PBE+U predicts that Ba4WMn3O12 (#229) has a net spin moment of 0.55 μB per atom. DFT (PBE) gives Hf6GaSn (#187) a formation energy of -0.22 eV per atom. DFT-LDA gives K2Sn2Se5 (#15) an effective mass of electrons of 0.45 m_e. DFT (PBE) gives α-quartz SiO2 (P3121) (-3% biaxial strain in the (0001) plane) a calculated lowest direct bandgap of 6.183 eV. In experiments on unstrained SiO2 (P42/mnm), the optical gap is 8.75 eV (single crystal, 290 K, optical absorption threshold). rev-vdW-DF2 predicts that ordered W0.5Mo0.5SeTe (#156) has a calculated lowest direct bandgap of 1.123 eV. DFT (PBE) predicts that ordered Si0.5Ge0.25Sn0.25 (#6) (+3% biaxial strain parallel to (010)) has an energy difference ΔE with respect to the unstrained lattice of 18.11 meV atom⁻¹ and a mean in-plane normal stress in the tension-positive convention of 3.634 GPa. DFT (PBE) predicts that ScIn4AlN6 (#8) (uniaxial strain ∥ [100]: -1%) has a largest Al–ligand distance in the first coordination shell of 2.007 Å and a ⟨ε_⊥⟩ of 0.310 %. PET-OMat-S (machine-learned potential) gives ordered Ge0.5Si0.5O2 (#4) a V/N of 15.5 Å³/atom. PET-OMat-S (machine-learned potential) predicts that Pu2C3-type Y2C3 has a formation energy of -0.34 eV per atom. DFT (PBE) gives HfTaMo2Si4 (#47) a formation energy of -0.20 eV per atom. DFT (r2SCAN) gives CaCr2O4 (Pnma) a net spin moment of 0.00 μB per atom. DFT (PBEsol) gives ordered Ta0.25Nb0.75As0.25P0.75 (#8) a cell parameter a of 11.85 Å, a b-axis length of 3.352 Å, a lattice constant c of 6.685 Å, a mass density of 8.179 g/cm^3, a mean NN distance of 2.523 Å and a conventional unit-cell parameter β of 106.4 deg.